First-principles data

With RPBE, we obtain for SrGa2O4 (space group P21/c) a ΔHf of -2.08 eV per atom. With RPBE, we obtain for CsIO3 (cesium iodate) (space group R3m) a ΔHf of -0.81 eV per atom. As measured, CsIO3 (phase not stated) has a formation enthalpy of -525.9 kJ/mol (298 K). With PBE+U, we obtain for Bi2Fe4O9 (space group Pbam) a ΔHf of -1.62 eV per atom. With HSEsol, we obtain for RbFeMo2O8 (space group P-3m1) a ΔHf of -2.00 eV per atom. Calculations on YGa (space group Cmcm) with HSE06 yield a ΔHf of -0.75 eV per atom. Experimentally, it has a formation enthalpy of -140 kJ/mol (powder, high-temperature direct synthesis calorimetry). Calculations on RbBa2P5O15 (space group Pc) with revTPSS yield a ΔHf of -2.48 eV per atom. With optB88-vdW, we obtain for orthorhombic iron disilicide a ΔHf of -0.33 eV per atom. Experiment gives it a formation enthalpy of -0.281 eV/atom (298 K). Calculations on Cs2MgGe3Se8 (space group P2_12_12_1) with vdW-DF2 yield a ΔHf of -0.75 eV per atom.